Simulation summary

Experiment gives ScIr2 (Fd-3m) a formation enthalpy of -0.6872 eV/atom (powder, direct synthesis calorimetry). Calculations on cubic Laves phase ScIr2 with r2SCAN yield an enthalpy of formation of -0.81 eV per atom.

Calculations on Al3 C1 Ti5 (P63/mcm) with PBEsol yield an enthalpy of formation of -0.45 eV per atom.

Measurements on Co2TiSn (Fm-3m) find a formation enthalpy of -154 kJ/mol (powder, 298 K, high-temperature direct synthesis calorimetry). Calculations on Heusler Co2TiSn (Fm-3m) with r2SCAN+rVV10 yield an enthalpy of formation of -0.40 eV per atom.

With r2SCAN+rVV10, we obtain for erniggliite (Tl2SnAs2S6) an enthalpy of formation of -0.40 eV per atom.

With r2SCAN, we obtain for Ba1 Ga3 Rh2 (Cmcm) an enthalpy of formation of -0.72 eV per atom.

Calculations on C5 Hf2 In4 (R-3m) with r2SCAN yield an enthalpy of formation of 0.32 eV per atom.

Calculations on ordered Mg0.75Cd0.25O (Cm) with r2SCAN yield an enthalpy of formation of -2.41 eV per atom.

Calculations on Ag1 Al2 Cu1 O4 (P-6m2) with r2SCAN yield an enthalpy of formation of -2.23 eV per atom.

Calculations on CuIn3Se5 (P1) with r2SCAN yield an enthalpy of formation of -0.63 eV per atom.

With r2SCAN+U, we obtain for F2 O1 V1 (Cc) an enthalpy of formation of -2.85 eV per atom.

With r2SCAN, we obtain for TmPtAs (P63/mmc) an enthalpy of formation of -1.35 eV per atom.

With r2SCAN, we obtain for Mg1 N1 Y2 (P63/mmc) an enthalpy of formation of -0.92 eV per atom.